formula, symmetry, theory, average volume per atom [Å³/atom], lab value
Ge7As6, C2/m, r²SCAN, 32.2, -
rankinite (tricalcium disilicate), -, r²SCAN, 13.4, volume 13.35 Å³/atom (diffraction)